[PBE+D3(BJ)] InNaI₄ [P3m1, trigonal]: single-crystal elastic constant C33 = 31.14 GPa, single-crystal elastic constant C44 = 6.23 GPa
[RPBE] Ir₂TiHfSi₄ [Pm, monoclinic], under an applied pressure of 3 GPa: theoretical bandgap energy = 0.00 eV
[GGA-PBE] LiCuO [I4/mmm]: formation energy per atom = -1.22 eV atom⁻¹ [experimental value: formation enthalpy -391.9 kJ/mol (powder, 298 K, oxide melt drop solution calorimetry)]
[MACE-MPA-0 (machine-learned potential)] La4Zr3O12 [R-3]: single-crystal elastic constant C44 = 70.80 GPa, Poisson's ratio νH in the Hill approximation = 0.288, longitudinal wave velocity of the polycrystalline aggregate = 5.965 km s⁻¹, polycrystalline transverse sound velocity = 3.253 km s⁻¹, Debye temperature ΘD from the average sound velocity = 447.1 K
[GGA-PBEsol] CuAu-ordered Ga2AsSb [P-4m2] (remark: doubtful): Voigt–Reuss–Hill shear modulus = 32.11 GPa, Young's modulus E in the Hill approximation = 81.57 GPa, single-crystal elastic constant C11 = 101.9 GPa, single-crystal elastic constant C12 = 32.70 GPa, single-crystal elastic constant C13 = 42.22 GPa, single-crystal elastic constant C33 = 94.20 GPa
[GGA-PBEsol] GaN: frequency of the lowest Γ-point optical mode (negative values denote imaginary frequencies) = 136.1 1/cm
[PET-MAD-S 1.6 (machine-learned potential)] TaW₃ [P2/m, monoclinic] (remark: without LO-TO splitting): highest optical phonon frequency at Γ = 191 1/cm
[GGA-PBE] GeSi₂ [P3̄m1, trigonal], (0001)-plane biaxial strain: -1.2%: theoretical bandgap energy = 0.29 eV